First-principles data

According to DFT-LDA, NaUO4 [R-3m] has a min. optical phonon freq. at Γ (imag. as negative) of 131.1 cm-1.
According to HSE12, BiTe (bismuth monotelluride) [F-43m, #216] (remark: doubtful) has a D(E) averaged from about 0.2 eV below to about 0.2 eV above EF of 0.721 states/eV per atom and a Fermi velocity averaged over the Fermi surface of 7.023 10⁵ m/s.
At the PET-OMat-S (machine-learned potential) level, Y2Cr2C3 [C2/m] (+2% biaxial strain in the (001) plane) shows a cell volume per atom of 13.8 Å³ per atom.
According to r²SCAN, Zr3Co4Si4 [Immm] has a cell volume per atom of 13.9 Å³ per atom.
At the MACE-MPA-0 (machine-learned potential) level, Mg₂SnO₄ (magnesium orthostannate) [C2/m, #12] shows a cell volume per atom of 11.9 Å³ per atom.
At the WC level, SmFe2C2 [I4/mmm] shows a D(E) averaged from about 0.2 eV below to about 0.2 eV above EF of 1.802 states/eV per atom, a spin polarization near the Fermi level of 67.02 % and a highest spin moment of any atom of 5.431 μB.
At the GGA-PBEsol level, WPd₂Au [R-3m, #166] shows a bulk modulus B of 218 GPa.
According to r²SCAN, K₂PdF₃Cl [Amm2, #38] has a median photon energy hν for optical transitions of 9.698 eV.
At the GGA-PBEsol level, AuCu [Pm-3m, #221] ((001) biaxial strain, ε = -1.2%) shows a cell volume per atom of 14.2 Å³ per atom. As measured, unstrained AuCu (P4/mmm) has a volume of 14.39 Å³/atom (diffraction).
According to rVV10, VPt₂S₆ [R-3, #148] (without spin polarization) has a D(E) averaged from about 0.4 eV below to about 0.4 eV above EF of 0.788 states/eV per atom and an energy relative to the ferromagnetically initialized configuration of 240.8 meV per V atom.
At the PET-MAD-S 1.6 (machine-learned potential) level, HgZn₅Se₂Te₄ [P3m1, #156] shows a C44 of 19.58 GPa, a Voigt-Reuss-Hill Poisson ratio ν_VRH of 0.297, a polycrystalline P-wave velocity of 3.636 km/s, a speed of sound (shear waves, polycrystal) of 1.952 km/s and a Debye temperature derived from elastic moduli of 214.7 K.
According to GGA-PBEsol, BeCd₂Te₂Se [Cm, #8] has a hole effective mass mh* harmonically averaged over directions of 0.215 m_0, a VRH shear modulus G of 16.49 GPa, a Young's modulus (Voigt–Reuss–Hill average) of 44.32 GPa, a Voigt-Reuss-Hill Poisson ratio ν_VRH of 0.344 and a polycrystalline P-wave velocity of 3.513 km/s.
At the r²SCAN level, layered hexagonal MgMoN₂ ((0001) biaxial strain, ε = +1.5%) shows a hole effective mass mh* harmonically averaged over directions of 0.394 m_0.
According to SevenNet-0 (machine-learned potential), TaTiCo₁₀ [Pmmm, #47] has a bulk modulus B of 180 GPa.
According to vdW-DF2, fluorite-type lead dioxide (at p = 3 GPa) has a computed E_gap of 0.00 eV. When PbO2 (β, P42/mnm) at ambient pressure is measured, the optical gap is 1.7 eV.
According to PET-OMat-S (machine-learned potential), BaRhIrSi₂ [I-4m2, #119] has a C44 of 45.07 GPa, a Voigt-Reuss-Hill Poisson ratio ν_VRH of 0.217, a polycrystalline P-wave velocity of 4.129 km/s, a speed of sound (shear waves, polycrystal) of 2.483 km/s and a Debye temperature derived from elastic moduli of 296.5 K.